Simulation summary

Calculations on NaHF2 in R-3m with RPBE yield a ΔHf of -2.3 eV per atom. Measurements on it find a formation enthalpy of -920.5 kJ/mol (298.15 K, evaluated thermochemical table).
Calculations on TaSbO5 in Pm (+3.6% [010] uniaxial strain) with MACE-MPA-0 (machine-learned potential) (remark: doubtful) yield an E(ε) − E(0) of 30.34 meV per atom and a longitudinal stress in uniaxial tension (+) or compression (−) of 17.79 GPa.
Calculations on the Pd-Ni-Ag-In compound PdNiAgIn2 in P3m1 (-1.5% isotropic strain within the (0001) plane) with DFT-PBEsol yield an out-of-plane strain ε⊥ for the (0001) orientation of 1.248 %.
Calculations on Ag2P2S3Te3 in Cm with MACE-MPA-0 (machine-learned potential) yield a lowest zone-center optical phonon frequency (negative if imaginary) of 16.97 cm⁻¹.
With WC, we obtain for SrCaZrTiO6 in F-43m (remark: doubtful: it includes the strain energy of another functional's geometry) a ΔHf of -3.4 eV per atom.
Calculations on Ge3Si5 in Amm2 (-2% biaxial strain in the (100) plane) with DFT-PBE yield an atomic volume of 21 Å3/atom.
Calculations on NaCu2CrF7 in C2/c with PBE+U yield a lattice parameter along the a axis of 12.56 angstrom, a b-axis length of 7.385 angstrom, a c-axis length of 7.240 angstrom and a β (conventional cell) of 121.9 degrees.
With DFT (LDA), we obtain for AlB3N3P in Pmm2 (at 1.5 GPa) (remark: doubtful) a hole effective mass (harmonic mean over directions) of 0.465 m_e.
With vdW-DF2, we obtain for the indium gallium aluminum nitride In2GaAlN4 in Cm an electron band mass of 0.12 m_e.
With vdW-DF-C09, we obtain for the molybdenum phosphide MoP2 in C2/m a calculated bandgap of 0.0 eV. In the lab, MoP2 (orthorhombic Cmc21) shows a band gap of 0 eV (metallic, no gap).
With GFN1-xTB (tight binding), we obtain for Ge3Si in C2/m (+0.8% isotropic strain within the (100) plane) a lowest zone-center optical phonon frequency (negative if imaginary) of 70.23 cm⁻¹.
With DFT-PBE, we obtain for AgAlTe2 in I-42d (+0.75% biaxial strain in the (001) plane) (remark: doubtful) a static k value of 11.
Calculations on Li2ClF in P4/mmm with DFT-PBE yield a lattice parameter along the a axis of 3.374 angstrom, a c-axis length of 4.640 angstrom, a mass per unit volume of 2.149 g/cm³, a mean distance to the closest neighbouring atom of 2.320 angstrom, a minimum first-shell distance around Li of 2.320 angstrom and a longest Li–X distance (X = first-shell neighbor) of 2.385 angstrom.
Calculations on Zr3GeO8 in P2/m (using the Sn3GeO8 cell parameters) with DFT-PBE yield a Voigt–Reuss–Hill shear modulus of 97.13 GPa, a Hill-averaged Young's modulus of 255.1 GPa, a VRH Poisson's ratio of 0.313, a longitudinal acoustic velocity (polycrystalline average) of 8.033 km/s and a transverse wave speed cT in a polycrystalline solid of 4.188 km/s.
With DFT-PBE, we obtain for cubic SnP (uniaxially strained by +4.5% along [001], zero transverse strain) a mean density of states in a window of roughly ±0.2 eV centred on EF of 0.355 states/eV per atom, a Fermi velocity averaged over the Fermi surface of 12.53 10⁵ m/s, an E(ε) − E(0) of 17.55 meV per atom and a longitudinal stress in uniaxial tension (+) or compression (−) of 5.421 GPa.
Calculations on ZrSiN2O in P2_1 with LDA+U yield an atomic volume of 15 Å3/atom.
With WC, we obtain for RuTl2 in I41/amd a mean density of states in a window of roughly ±0.2 eV centred on EF of 0.675 states/eV per atom.
Calculations on the ruthenium boride Ru7B3 in P6_3mc (-2% isotropic strain within the (10-10) plane) with DFT-PBEsol yield a mean density of states in a window of roughly ±0.4 eV centred on EF of 0.823 states/eV per atom, an E(ε) − E(0) of 14.66 meV per atom and an average in-plane stress (tensile positive) of -10.46 GPa.
Calculations on ZnCdSn2O6 in R3 with PBE+D3(BJ) yield an electron band mass of 0.16 m_e.
Calculations on Heusler MnFe2Ge with DFT-PBE (remark: not the ground state) yield a net magnetic moment μ of 0.8 μ_B/atom. When MnFe2Ge (alloy, P63/mmc) is measured, the saturation moment per atom is 1.375 μB (saturation magnetization).
With DFT-PBEsol, we obtain for MnCoS in P-43m (remark: doubtful) an energy relative to the ordered F-43m structure of 169.2 meV per atom.
With DFT-r2SCAN, we obtain for BaMg2PAs in P4mm a calculated bandgap of 1.5 eV.
With DFT-r2SCAN, we obtain for Ba2RuNbO6 in P4/mmm (+2% uniaxial strain along [110]) a lattice parameter along the a axis of 4.101 angstrom, a c-axis length of 8.046 angstrom, a mass per unit volume of 6.932 g/cm³, a mean distance to the closest neighbouring atom of 2.166 angstrom, a minimum first-shell distance around O of 1.952 angstrom and a longest O–X distance (X = first-shell neighbor) of 2.071 angstrom.
Calculations on GeSi2O6 in C222 (-1% [001] uniaxial strain) with DFT-PBE yield an E(ε) − E(0) of 0.364 meV per atom and a longitudinal stress in uniaxial tension (+) or compression (−) of -0.732 GPa.